Simulation summary

formula & space group & case & theory & remark & result & experimental value \\
\hline
Hg4TeSe2S & P-42m & - & PBEsol & - & mass density 7.893 g/cm^3; mean nearest-neighbour distance 2.629 Å; unit cell dimension a 6.184 Å; c 6.160 Å; average nearest-neighbor distance at the 4-coordinate Hg site 2.676 Å & - \\
AlSn$_3$V$_{12}$ & No. 47 & - & PBE & doubtful & D(E) averaged from about 0.4 eV below to about 0.4 eV above E$_F$ 1.281 states/eV per atom & - \\
L10 AuCu & P4/mmm & -0.5% biaxial strain in the (001) plane & PBEsol & without LO-TO splitting & highest-frequency Γ mode without LO–TO splitting 203 cm-1 & - \\
GdBi & Fm-3m & +0.8% biaxial strain in the (111) plane & PBEsol & - & net spin moment 3.49 μB/atom & - \\
ordered W$_{0.5}$Mo$_{0.5}$Se$_{0.25}$S$_{1.75}$ & No. 8 & - & GFN1-xTB (tight binding) & - & volume per atom 17.5 Å³/atom & - \\
IrRuCl6 & - & sheet, -1% uniaxial strain along a shortest lattice vector & PBE & - & D(E) averaged from about 0.2 eV below to about 0.2 eV above E$_F$ 0.895 states/eV per atom; spin polarisation of the electronic states near the Fermi level -95.97 %; largest on-site spin moment 0.696 μB; energy relative to the unstrained structure 0.358 meV atom⁻¹; uniaxial membrane stress (negative in compression) -0.264 N/m & - \\
cubic K3Sb & Fm-3m & at 1 GPa & HSEsol & - & computed direct band gap 1.748 eV & K3Sb (cubic, Fm-3m): band gap = 1.4 eV (p-type) \\
WO3 & Pm-3m & - & AM05 & - & volume per atom 13.8 Å³/atom & WO3 (P21/c): volume = 13.24 Å³/atom (diffraction) \\
HfSe$_2$SnTe$_2$ & - & two-dimensional (2D) nanosheet & LDA & doubtful & electron work function 5.40 eV & - \\
ordered Sn$_{0.5}$Ge$_{0.5}$F$_4$ & No. 12 & -1% [010] uniaxial strain & PBE0@PBE & - & computed direct band gap 6.778 eV & - \\
Cr$_2$K$_5$O$_7$Rb & No. 7 & - & PBE+U & - & largest on-site spin moment 1.940 μB & - \\
Sb2Te3 & R-3m & +0.75% uniaxial strain along [11-20] & PBE+D3(BJ) & without LO-TO splitting & highest-frequency Γ mode without LO–TO splitting 167 cm-1 & unstrained Sb2Te3 (rhombohedral, R-3m): highest zone-centre phonon = 165 cm⁻¹ (Raman spectroscopy) \\
Cu$_2$F$_6$FeRb & No. 225 & - & PBE+U & - & E$_{form}$ -1.72 eV per atom & - \\
BaO$_6$SnTi$_2$ & No. 38 & - & PBEsol & - & mass density 5.701 g/cm^3; mean nearest-neighbour distance 2.000 Å; unit cell dimension a 3.893 Å; b lattice parameter 7.794 Å; c 8.595 Å; average nearest-neighbor distance at the 12-coordinate Sn site 2.846 Å & - \\
HgIn$_2$Mg$_2$Pb & No. 6 & (010) plane strained biaxially by -3% & PBE & - & D(E) averaged from about 0.4 eV below to about 0.4 eV above E$_F$ 0.403 states/eV per atom & - \\
AsGeNPb & No. 156 & - & PBE & - & volume per atom 19.8 Å³/atom & - \\